Y3Sc2InN6 [P3m1, no. 156] was studied in PBEsol, where its unit-cell parameter a equals 3.335 angstrom, its c-axis length equals 16.14 angstrom, its D_calc equals 5.932 g/cm3 and its average nearest-neighbour interatomic distance equals 2.332 angstrom.
Within PET-OMat-S (machine-learned potential), Ga2Al2As3Bi [Pm] (-1.5% biaxial strain in the (001) plane) is found to have an atomic volume of 25.5 Å^3/atom.
Fe6GaBi [P-6m2] (spins ferromagnetic) was studied in PBEsol, where its E_form equals 0.16 eV atom⁻¹.
gamma′-NbCo3 was studied in PET-OMat-S (machine-learned potential), where its atomic volume equals 12.1 Å^3/atom.
Within PBEsol, InGaNAs [Pm, no. 6] (uniaxial strain ∥ [010]: -1%) is found to have an atomic volume of 18.5 Å^3/atom.
NaInS2 [R-3m, no. 166] (in the unit cell of NaBiS2) was studied in MACE-MPA-0 (machine-learned potential) (remark: without LO-TO splitting), where its maximum zone-center phonon frequency (no LO-TO splitting) equals 238 cm-1. Measurements on NaInS2 (rhombohedral layered, R-3m) find a highest zone-centre phonon of 293 cm⁻¹ (film, 300 K, Raman).
InGaS3 [C2/m] (-2% biaxial strain in the (100) plane) was studied in PBE (remark: doubtful), where its direction-averaged hole mass m_h (harmonic mean) equals 1.046 m₀.
Within PBEsol, BaZrO2Se [P4/mmm, no. 123] (pressurized to 10 GPa) is found to have a unit-cell parameter a of 4.175 angstrom, a c-axis length of 5.097 angstrom, a D_calc of 6.345 g/cm3, an average nearest-neighbour interatomic distance of 2.353 angstrom, a shortest Se–neighbor distance in the first coordination shell of 2.548 angstrom and a longest Se bond length in the first coordination shell of 2.548 angstrom.
Within PBEsol, In2Ga2AlAs5 [R3m, no. 160] (R3m atomic arrangement with 14% mixed pairs) is found to have a D_calc of 5.142 g/cm3, an average nearest-neighbour interatomic distance of 2.497 angstrom, a unit-cell parameter a of 4.126 angstrom and a c-axis length of 101.3 angstrom.
Ru2CoCu [Pmmm] (+1.5% biaxial strain in the (001) plane) was studied in PBEsol (remark: doubtful), where its unit-cell parameter a equals 2.603 angstrom, its lattice parameter b equals 3.728 angstrom, its c-axis length equals 5.053 angstrom, its D_calc equals 10.99 g/cm3, its average nearest-neighbour interatomic distance equals 2.505 angstrom and its shortest Co–neighbor distance in the first coordination shell equals 2.527 angstrom.
PtNi5Si3 [Amm2, no. 38] ((001) plane strained biaxially by +1.2%) was studied in PBEsol (remark: doubtful), where its unit-cell parameter a equals 3.103 angstrom, its lattice parameter b equals 10.87 angstrom, its c-axis length equals 6.239 angstrom, its shortest Pt–neighbor distance in the first coordination shell equals 2.359 angstrom and its longest Pt bond length in the first coordination shell equals 2.380 angstrom.
Within PBEsol+D3, Al3PAsSb [P3m1, no. 156] is found to have a calculated minimum direct band gap of 0.693 eV.
Within MACE-MPA-0 (machine-learned potential), purple plague (AuAl2) [Fm-3m] is found to have a bulk elastic modulus of 107 GPa.
TaNb3O8 [C2/m, no. 12] (uniaxial strain ∥ [100]: +2%) was studied in PBE, where its DOS within ~0.4 eV of E_F equals 0.460 states/eV per atom, its total energy per atom referenced to zero strain equals 2.403 meV/atom and its axial stress under uniaxial loading (tensile positive) equals 3.369 GPa.
barium fluorohydride [F-43m, no. 216] was studied in LAK, where its bulk elastic modulus equals 46 GPa.
Within EAM (force field), MoPb2 [P6422, no. 181] (uniaxial strain ∥ [1-100]: -2.25%) is found to have an atomic volume of 25.3 Å^3/atom.